DFT results

Within HSE06@PBE, a sheet of 3R-molybdenum(IV) sulfide (2 ML) is found to have a computed electronic band gap of 1.77 eV.
The (010) surface plane of HfZrO4 (hafnium zirconate) [P2_1/m, monoclinic] (3.6 Å thick film) was studied in HSE06@PBE, where its computed electronic band gap equals 5.58 eV.
the (10-10) wurtzite zinc telluride surface (7.4 Å thick film) was studied in HSE06@PBE, where its computed electronic band gap equals 2.63 eV. In experiments on ZnTe (P63mc), the band gap is 2.3 eV (nanostructure, micro-photoluminescence of single nanowires at room temperature).
The (0001) surface of beta-Ge3N4 [P63/m] (4.6 Å film) was studied in HSE06@PBE, where its computed electronic band gap equals 1.45 eV.
Within HSE06@PBE, KLi2PS4 [I-42m, tetragonal] is found to have a computed electronic band gap of 3.57 eV.
the (010) Hg2ZnTe3 surface [Imm2, orthorhombic] (13.8 Å thick film) was studied in DFT-HSE06, where its computed electronic band gap equals 1.28 eV.
Within optB86b-vdW, a sheet of InGaSe2 [P3m1, trigonal] (thickness 1 layer) is found to have a computed electronic band gap of 1.59 eV.
the (110) OsRuB4 surface [Pmm2, orthorhombic] (12.2 Å thick film) was studied in DFT-r2SCAN, where its computed electronic band gap equals 0.00 eV.
Within PBE0@PBE, AlGaN2 [R-3m, rhombohedral] is found to have a computed electronic band gap of 4.12 eV.
K3RbSeS4 [R3m, rhombohedral] was studied in HSE06@PBE, where its computed electronic band gap equals 1.78 eV.
the (11-20) MgCd2S2Se surface [P3m1, trigonal] (6.3 Å thick film) was studied in HSE06@PBE, where its computed electronic band gap equals 2.90 eV.
Within GFN1-xTB (tight binding), Cu4IBr3 [P-43m] is found to have a computed electronic band gap of 2.25 eV.
Pt4Ni3PdSi8 [Pm, monoclinic] was studied in AM05, where its computed electronic band gap equals 0.00 eV.
Sn3HgSeTe3 [Amm2, orthorhombic] was studied in revPBE, where its computed electronic band gap equals 0.00 eV.
Within HSE06@PBE, scheelite-type PbWO4 [I41/a] is found to have a computed electronic band gap of 4.12 eV. When PbWO4 (I41/a) is measured, the optical gap is 4.3 eV (exciton peak from polarized reflectivity).
Within DFT-PBE, the (110) LiPdAgIn surface [F-43m, cubic] (6.8 Å thick film) is found to have a computed electronic band gap of 0.00 eV.
Within HSE06@PBE, the (110) CsKS surface [F-43m, cubic] (13.7 Å thick film) is found to have a computed electronic band gap of 2.63 eV.
the (11-20) SnSi3C4 surface [R3m, rhombohedral] (8.1 Å thick film) was studied in HSEsol (remark: doubtful: the step to a band edge, which was taken from another method's bands, may not hold here), where its computed electronic band gap equals 0.75 eV.
Within DFT-HSE06, the (11-20) KSn2AsBr2 surface [P-6m2, hexagonal] (6.3 Å thick film) is found to have a computed electronic band gap of 0.65 eV.
Within DFT-PBE, Ru2RhCoAl4 [Cmmm, orthorhombic] is found to have a computed electronic band gap of 0.00 eV.
Within PW91, a (11-20) film of TiS (titanium(II) sulfide) (thickness t ≈ 11 Å) is found to have a computed electronic band gap of 0.00 eV.
Within WC, CuPt-ordered Ga2PAs is found to have a computed electronic band gap of 0.85 eV. When GaP0.5As0.5 (alloy, F-43m) is measured, the band gap is 2.05 eV.
Within PBE0@PBE, Mg2SO [P4/mmm, tetragonal] is found to have a computed electronic band gap of 5.12 eV.
Within HSE06@PBE, Al5GaN4AsP [P3] is found to have a computed electronic band gap of 1.42 eV.